With r²SCAN, we obtain for a rhombohedral Si3C(11-20) slab (No. 160) (9.9-Å-thick slab) (remark: doubtful) a density of states within about 0.2 eV of the Fermi energy of 0.202 states/eV per atom. With GGA-PBEsol, we obtain for a rock-salt SnTe(001) slab (No. 225) (12.8-Å-thick slab) (remark: doubtful: it includes the strain energy of another functional's geometry) a surface energy σ of 0.2 J/m^2. Calculations on Cd substituting for In in InGaAl2O6 (R3) (1 in 4) with PBE+D3 (remark: doubtful: it includes the strain energy of another functional's geometry) yield a substitution energy E_sub of 2.8 eV. Calculations on a 2D sheet of tetragonal SnCuO2 (No. 99) (2-layer stack) with rev-vdW-DF2 (remark: doubtful) yield a cleavage energy Ecl of 0.3 J/m^2. With PBE+D3(BJ), we obtain for As2Sb2SeTe5 (Pm) a mean layer spacing of 9.662 Å. Calculations on a tetragonal SnNa4S4(001) slab (No. 114) (13.9-Å-thick slab) with r²SCAN (remark: doubtful: it includes the strain energy of another functional's geometry) yield a surface energy σ of 0.4 J/m^2. With MACE-MPA-0 (machine-learned potential), we obtain for cubic TaK2AsO6 (No. 225) a mean atomic volume of 12 Å^3/atom. With PET-MAD-S 1.6 (machine-learned potential), we obtain for a neutral native sulfur interstitial in rhombohedral SnPbS2 (No. 166) (28-atom cell, μi = μi(pure element)) an E_form of 1.1 eV. With GGA-PBEsol, we obtain for Au9Cd3SnPb2 (R3) (remark: doubtful: the cell and its end members may not have kept one structure) a ΔH_mix relative to Au3CdPb (P3m1) and Au3CdSn (P3m1) of -1.530 meV per atom. Calculations on the (11-20) surface of Al2PAs (R3m) (3.9 Å film) with HSEsol yield an ionization energy of 6.3 eV. When LuKS2 (R-3m) is measured, the optical gap is 4.03 eV (at room temperature, by photoluminescence excitation, on Eu-doped single-crystalline platelets). With rev-vdW-DF2, we obtain for a hafnium atom occupying a lutetium lattice site in monoclinic LuKS2 (No. 12) (11.1% Hf doping, -1.5% biaxial strain in the (10-10) plane) (remark: doubtful: the cell isn't fully relaxed) a calculated largest gap near EF of 1.922 eV and a calculated energy gap between occupied and unoccupied states of 0.000 eV. Calculations on a sheet of WMoS2Te2 (Cm) (2 layers) with LDA yield an EA of 3.9 eV. With GGA-PBE, we obtain for Al2SbP (Cm) a highest phonon frequency at q = 0 for the cell used in the calculation of 410.0 cm-1 and a ΔH_mix relative to AlP (F-43m) and AlSb (F-43m) of 47.05 meV per atom. When Sn (I4/mmm) is measured, the volume is 29.51 Å³/atom (diffraction). With r²SCAN, we obtain for bct Sn (No. 139) a mean atomic volume of 27 Å^3/atom. With GGA-PBE, we obtain for a rhombohedral NiMgO2(11-20) slab (No. 166) (7.5-Å-thick slab) a surface energy σ of 1.9 J/m^2. With r²SCAN, we obtain for a scandium atom occupying a calcium lattice site in hexagonal PbCdCa (No. 189) (16.7% Sc substitution) a density of states within about 0.4 eV of the Fermi energy of 0.256 states/eV per atom.